Calculated properties

1. Y$_{5}$GaN$_{6}$ in P$\bar{6}$m2, no. 187: PBEsol (remark: doubtful) ε$_{∞}$ (isotropic average) 7.564, isotropically averaged refractive index n(λ → ∞) 2.750
2. TiAl$_{2}$ in Cmmm, no. 65, -1.2% [100] uniaxial strain: PBE frequency of the lowest Γ-point optical mode (negative values denote imaginary frequencies) 219.8 cm-1
3. Ta$_{2}$Nb$_{2}$TiC$_{5}$ in Cm, no. 8: PET-OMAD-S (machine-learned potential) frequency of the lowest Γ-point optical mode (negative values denote imaginary frequencies) 109.1 cm-1
4. VSi$_{2}$ in Fddd, no. 70: PBE a 4.546 Å, cell length b 8.025 Å, cell length c 8.410 Å, D$_{calc}$ 4.637 g/cc, mean nearest-neighbor separation 2.470 Å; vs lab value: VSi2 (hexagonal, P6222): density = 4.5 g/cm³
5. ordered NbSe$_{0.5}$S$_{0.5}$ in P$\bar{6}$m2, no. 187: PBEsol+SOC density of states within about 0.2 eV of the Fermi energy 0.718 states/eV per atom, mean carrier speed at the Fermi energy 4.637 10⁵ m/s
6. Ba$_{2}$AlTaO$_{6}$ in Fm$\bar{3}$m, no. 225: vdW-DF-C09 E$_{form}$ -3.50 eV atom⁻¹
7. In$_{3}$NPAs in Imm2, no. 44: PBEsol+D3(BJ) calculated band gap 0.00 eV
8. La$_{3}$CoO$_{6}$ in Cmc2$_{1}$, no. 36: PBE+U volume per atom 16.0 A^3/atom
9. trigonal K$_{1.5}$Na$_{0.5}$SeO$_{4}$, +1.5% [1$\bar{1}$00] uniaxial strain: MACE-MPA-0 (machine-learned potential) volume per atom 17.0 A^3/atom; vs lab value: unstrained K1.5Na0.5SeO4 (P-3m1): volume = 16.29 Å³/atom (diffraction)
10. zinc-blende CdS: PBE calculated band gap 1.04 eV; vs lab value: band gap = 2.4 eV (sphalerite)
11. 24R-SiC, (0001)-plane biaxial strain: +1.2%: LDA volume per atom 10.4 A^3/atom; vs lab value: unstrained SiC (24-layer polytype, R3m): volume = 10.37 Å³/atom (diffraction)
12. ordered Ga$_{0.5}$Al$_{0.5}$As$_{0.5}$Sb$_{0.5}$ in R3m, no. 160: PBEsol (remark: doubtful) C44 28.66 GPa, Poisson's ratio (Hill) 0.276, empirically estimated Vickers hardness 4.637 GPa, aggregate compressional wave velocity V$_{P}$ 4.601 km/s, transverse elastic wave velocity in the polycrystal 2.559 km/s, Debye temperature from elastic constants 286.5 K
13. ordered Ba$_{0.5}$Sr$_{0.5}$HfO$_{3}$ in Pmm2, no. 25: r²SCAN conduction-band effective mass 0.50 m₀
14. ordered Sc$_{2}$Se$_{1.5}$Te$_{1.5}$ in C2, no. 5: PBEsol a 11.48 Å, cell length b 6.757 Å, cell length c 6.946 Å, D$_{calc}$ 5.275 g/cc, mean nearest-neighbor separation 2.715 Å, lattice angle β of the conventional cell 111.0 deg
15. ordered MoS$_{0.5}$SeTe$_{0.5}$ in P3m1, no. 156: rSCAN (remark: doubtful: it includes the strain energy of another functional's geometry) E$_{form}$ -0.66 eV atom⁻¹
16. ordered K$_{0.5}$Na$_{0.5}$GaTe$_{2}$ in I422, no. 97, +2% [110] uniaxial strain: r²SCAN calculated band gap 0.82 eV